Calculated properties

When Ni2Ge in Pnma is calculated with vdW-DF-cx, the near-Fermi-level density of states (DOS, window half-width ≈ 0.4 eV) is 0.465 states/eV per atom. We ran DFT (PBE) on AlInO3 in R3c (ε_biax = +2% in the (0001) plane) and found that its cell volume per atom is 10.8 Å^3/atom. We ran PET-OMat-S (machine-learned potential) on HfCe in R-3m and found that its elastic stiffness coefficient c44 is 18.73 GPa, its Poisson's ratio (Voigt–Reuss–Hill average) is 0.352, its aggregate compressional wave velocity V_P is 2.875 km/s, its transverse elastic wave velocity in the polycrystal is 1.372 km/s and its Debye characteristic temperature from elastic data is 157.1 K. We ran PBE+D3(BJ) on ordered MoSe1.5Te0.5 in Imm2 (ε_biax = +0.75% in the (010) plane) and found that its cell volume per atom is 21.1 Å^3/atom. When MnFe2 in P-3m1 (+1.5% biaxial strain in the (10-10) plane, other dimensions held) is calculated with DFT (PBEsol), the near-Fermi-level density of states (DOS, window half-width ≈ 0.2 eV) is 1.317 states/eV per atom, the ⟨v_F⟩ is 2.561 10⁵ m/s, the spin polarization P close to the Fermi level is 56.31 % and the highest spin moment of any atom is 2.108 Bohr magnetons. When YAuTe2 in P3m1 is calculated with PET-OMat-S (machine-learned potential) (remark: doubtful: it relaxed to a cell whose proportions differ from the given one's by over 8%), the cell volume per atom is 35.2 Å^3/atom. When WReS2Se2 in P-6m2 (at 4 GPa) is calculated with PBE+D3(BJ), the cell volume per atom is 17.5 Å^3/atom. When ordered Sc0.75Al0.25N in Pmmm is calculated with RPBE (remark: doubtful: it includes the strain energy of another functional's geometry), the energy difference ΔE with respect to the I4/mmm ordered configuration is -15.70 meV atom⁻¹. We ran GFN1-xTB (tight binding) on zinc-blende InP in F-43m (remark: without LO-TO splitting) and found that its maximum zone-center phonon frequency (no LO-TO splitting) is 333 cm^-1. In experiments on it, the highest zone-centre phonon is 304 cm⁻¹ (at room temperature, by Raman scattering, on a single crystal). When Sn2Ba3 in P43212 is calculated with PET-OMAD-S (machine-learned potential), the E_form is -0.68 eV per atom. When Mn2CdO4 in Fddd is calculated with MACE-MPA-0 (machine-learned potential) (remark: doubtful; without LO-TO splitting), the maximum zone-center phonon frequency (no LO-TO splitting) is 605 cm^-1. When VZrSiGe in Pmm2 is calculated with vdW-DF-cx, the theoretical E_gap is 0.00 eV. We ran vdW-DF-C09 on BiIn3Au8 in P-6m2 and found that its cell volume per atom is 19.7 Å^3/atom. We ran vdW-DF-cx on alpha-Cr2O3 and found that its magnetization M is 0.00 Bohr magnetons per atom. When Y2AgGa in P4/mmm (at 3 GPa) is calculated with DFT (PBE), the theoretical E_gap is 0.00 eV. We ran DFT (PBE) on a nanosheet of Ga2Se2Te and found that its near-Fermi-level density of states (DOS, window half-width ≈ 0.2 eV) is 0.267 states/eV per atom. When GaAg in Pm-3m is calculated with r2SCAN meta-GGA, the near-Fermi-level density of states (DOS, window half-width ≈ 0.2 eV) is 0.346 states/eV per atom, the ⟨v_F⟩ is 12.17 10⁵ m/s, the elastic stiffness coefficient c11 is 64.98 GPa, the elastic stiffness coefficient c12 is 82.58 GPa and the elastic stiffness coefficient c44 is 0.38 GPa. We ran DFT (PBE) on ordered Mg0.5Zn0.5Se in R3m (+3% strain along the [0001] axis, no transverse cell relaxation) and found that its strain energy E_s is 6.216 meV atom⁻¹ and its tension-positive uniaxial stress is 2.596 GPa. When ordered RuGe0.5Si0.5 in P4/mmm (ε_biax = +1% in the (110) plane) is calculated with DFT (PBE), the near-Fermi-level density of states (DOS, window half-width ≈ 0.2 eV) is 0.175 states/eV per atom, the strain energy E_s is 2.658 meV atom⁻¹ and the direction-averaged in-plane stress σ_ip (positive for tension) is 3.017 GPa. We ran DFT (PBE) on scheelite NbLaO4 (ε_biax = +1.5% in the (001) plane) (remark: doubtful) and found that its conduction-band effective mass is 3.42 m0. We ran DFT (PBE) on Ca2Si2Se3Te3 in Cm and found that its near-Fermi-level density of states (DOS, window half-width ≈ 0.2 eV) is 0.287 states/eV per atom. When SnMgO2 in P4mm is calculated with PBE+D3(BJ) (remark: doubtful), the cell length c is 4.576 Å. When FeCu2GeS4 in I-42m (uniaxial strain ∥ [001]: -0.8%) is calculated with SevenNet-0 (machine-learned potential) (remark: not the ground state), the strain energy E_s is 0.143 meV atom⁻¹ and the tension-positive uniaxial stress is -0.299 GPa. When ordered ZrTeSe0.5S0.5 in P3m1 is calculated with r2SCAN+rVV10, the near-Fermi-level density of states (DOS, window half-width ≈ 0.2 eV) is 0.181 states/eV per atom. We ran rev-vdW-DF2 on Al3B5N8 in Pmm2 and found that its cell volume per atom is 10.3 Å^3/atom. We ran HSE06 hybrid DFT on InYH6O6 in P-6 and found that its theoretical minimum direct band gap is 4.777 eV. When ordered OsGe0.25Si0.75 in R3 is calculated with DFT (PBE), the cell volume per atom is 14.1 Å^3/atom. When TaW2Ge3Si3 in I4mm is calculated with r2SCAN meta-GGA, the cell volume per atom is 14.6 Å^3/atom. We ran DFT (PBEsol) on Al2Rh in P4/mmm (remark: without LO-TO splitting) and found that its maximum zone-center phonon frequency (no LO-TO splitting) is 368 cm^-1. When SnSeTe in P3m1 (in the PtSeTe lattice) is calculated with r2SCAN+rVV10, the bulk modulus is 133 GPa. We ran r2SCAN meta-GGA on ordered Hf0.5Zr0.5O2 in P21212 and found that its relative energy vs. the P4/nbm polymorph is -18.98 meV atom⁻¹. When rutile SnO2 is calculated with revTPSS, the theoretical minimum direct band gap is 1.003 eV. Experiment gives it a band gap of 3.6 eV (300 K, optical).